## Rb(H2SeO3)(HSeO3) [P212121]
r2SCANh results
theoretical minimum vertical gap between the valence and conduction bands: 5.56 eV
expt.: optical gap = 4.84 eV (single crystal, 293 K, optical absorption edge)

## thenardite-type Cd2SiO4
vdW-DF-cx results
E_f: -1.91 eV/atom

## tetragonal InTlSe2
BEEF-vdW results
isotropic shear modulus: 11.2 GPa
Young's modulus of a randomly oriented polycrystal: 28.7 GPa
Poisson's ratio (polycrystalline average): 0.281
elastic constant C11: 33.8 GPa
elastic constant C12: 13.3 GPa
elastic constant C13: 10.7 GPa
expt.: C11 = 42.11 GPa (single crystal, ultrasonic pulse-echo overlap), C12 = 12.59 GPa (single crystal, ultrasonic pulse-echo overlap), C13 = 8.93 GPa (single crystal, ultrasonic pulse-echo overlap)

## Cs2Hg6S7 [P42nm]
vdW-DF-cx results
E_f: -0.46 eV/atom

## ZnB12O14(OH)10 [P21/c]
HSE results
theoretical E_gap: 7.89 eV

## rocksalt AgBr
revPBE+D3 results
remark: of the electrons alone, at long wavelengths
index of refraction: 2.45
optical birefringence: 0.000
expt.: refractive index = 2.2 (mid-IR optics)

## cubic BaF2 [Fm-3m]
revTPSS results
νTO(Γ): 174 cm-1
expt.: zone-centre TO phonon = 184 cm⁻¹ (fluorite, 298 K)

## rhombohedral B4C [R-3m]
DFT-LDA results
remark: of the electrons alone, at long wavelengths
index of refraction: 2.87
optical birefringence: 0.283
expt.: refractive index = 3.19 (at 18500 nm)

## BeTe [F-43m]
DFT-LDA results
E_f: -0.36 eV/atom

## Bi3(TeO6)(BO3) [P63], on the r2SCAN structure
LC-ωPBE results
theoretical minimum vertical gap between the valence and conduction bands: 9.07 eV

## rocksalt AgCl [Fm-3m]
r2SCANh results
Debye temperature: 154 K
expt.: Debye temperature = 180 K (calorimetric, Debye fit near T = 0.3 theta)

## NaCl
r2SCAN0 results
elastic constant C33: 59.1 GPa
elastic constant C44: 13.9 GPa
elastic constant C66: 13.9 GPa
expt.: C44 = 12.8 GPa (cubic, single crystal, 298 K, adiabatic), C66 = 12.8 GPa (single crystal)

## Fe2BaSe3 [Pnma]
LAK results
atomic volume: 27.0 Å3/atom
expt.: volume = 25.21 Å³/atom (300 K, diffraction)

## In2La2BaS7 [Pbam]
r2SCAN+rVV10 results
theoretical minimum vertical gap between the valence and conduction bands: 1.69 eV

## dolerophanite (Cu2O5S)
optB88-vdW results
remark: in its own antiferromagnetic order
net magnetization: 0.00 μ_B/atom
expt.: CuS0.5O2.5 (alloy, C2/m): saturation moment per atom = 0.0575 μB (along b, 1.5 K, neutron diffraction)

## thortveitite-type Mn2P2O7 [C2/m]
r2SCAN+rVV10 results
E_f: -2.38 eV/atom

## alpha-CuN3, geometry optimized at the r²SCAN-D4 level
r²SCAN results
high-frequency dielectric constant: 6.31

## 7M weberite Ta2Ca2O7
HSE06, corrected for spin-orbit coupling results
E_f: -3.14 eV/atom

## K [Im-3m]
HSE06+D3 results
a: 5.152 angstrom
expt.: a = 5.333 Å

## demicheleite-(I) (BiSI) [Pnma]
r2SCAN+D3 results
theoretical minimum vertical gap between the valence and conduction bands: 2.13 eV
expt.: smallest direct gap = 1.63 eV (room-temperature photoluminescence peak)

## A15 GaMo3 [Pm-3n]
r²SCAN results
atomic volume: 15.1 Å3/atom
expt.: volume = 15.06 Å³/atom (30 K, diffraction)

## chalcopyrite SnCdP2 [I-42d]
MS2 results
compressional wave velocity vp: 4.64 km/s
S-wave velocity VS: 2.48 km/s
Debye temperature: 277 K
expt.: Debye temperature = 264 K (chalcopyrite)

## antifluorite Li2Te
r²SCAN results
theoretical minimum vertical gap between the valence and conduction bands: 3.79 eV

## CdP4 [P21/c], on the r2SCAN structure
LC-ωPBE results
theoretical minimum vertical gap between the valence and conduction bands: 5.43 eV
expt.: band gap = 1.0 eV (monoclinic)

## rutile-type IrO2
vdW-DF-cx results
E_f: -0.89 eV/atom
expt.: formation enthalpy = -241.5 kJ/mol (298 K)

## Cu2CaBa2Tl2O8 [I4/mmm]
BEEF-vdW results
theoretical E_gap: 0.00 eV

## ZrSnS3 [Pnma]
HSE results
E_f: -1.24 eV/atom

## PbB4O7 [Pmn2_1]
BEEF-vdW, with its ensemble's spread results
E_f: -2.21 eV/atom
expt.: formation enthalpy = -2858 kJ/mol (298 K)

## InKS2 [C2/c], after r2SCAN+rVV10 structural relaxation
CAM-B3LYP results
theoretical minimum vertical gap between the valence and conduction bands: 5.92 eV

## Ba6SbB3S12 [P2_1/c]
GGA-PBEsol results
atomic volume: 24.6 Å3/atom
expt.: volume = 25.59 Å³/atom (293 K, diffraction)

## inverse spinel TiFe2O4 [Imma]
revPBE results
net magnetization: 0.01 μ_B/atom
expt.: TiFe2O4 (spinel, Fd-3m): saturation moment per atom = 0.0514 μB

## CTGS (TaGa3Ca3Si2O14)
SCAN results
E_f: -2.90 eV/atom